Simulation summary

When tetragonal GeNi3Si2 [P4mm] is calculated with MS2, the average volume per atom is 12.5 Å³/atom.
We ran PET-OMAD-S (machine-learned potential) on LaLi4In [Cmmm] and found that its average volume per atom is 22.1 Å³/atom.
When tetragonal Nb2VMn3 [P4/mmm] is calculated with GGA-PBEsol, the average volume per atom is 13.1 Å³/atom.
When Mg3La [Fm-3m] is calculated with HSE06, the average volume per atom is 26.3 Å³/atom. Experimentally, it has a volume of 26.29 Å³/atom (diffraction).
We ran HSE06 on L10 MnNi [P4/mmm] (remark: doubtful: it relaxed to a cell whose proportions differ from the given one's by over 8%) and found that its average volume per atom is 12.9 Å³/atom. In experiments on it, the volume is 11.89 Å³/atom (diffraction).
When GaBP2 [P3m1] (-1.5% biaxial strain in the (0001) plane) is calculated with PET-OMAD-S+D3(BJ) (machine-learned potential), the average volume per atom is 14.7 Å³/atom.
When tetragonal Ga3B4P7 [I-4m2] is calculated with r2SCAN+D4, the average volume per atom is 14.9 Å³/atom.
When monoclinic Ag2In2SeS3 [C2] is calculated with SevenNet-l3i5 (machine-learned potential), the average volume per atom is 26.2 Å³/atom.
When tetragonal GaAl4P2As3 [I-4m2] (-0.75% uniaxial strain along [110]) is calculated with PET-OMat-S (machine-learned potential), the average volume per atom is 22.4 Å³/atom.
We ran r²SCAN on orthorhombic SrAg2GaSn [Imm2] and found that its average volume per atom is 23.5 Å³/atom.
We ran BEEF-vdW on rhombohedral CdGa4Sb4Se [R3m] and found that its average volume per atom is 30.6 Å³/atom.
When monoclinic IrSbP [P2_1/c] (+3% biaxial strain in the (001) plane) is calculated with r²SCAN, the average volume per atom is 19.5 Å³/atom.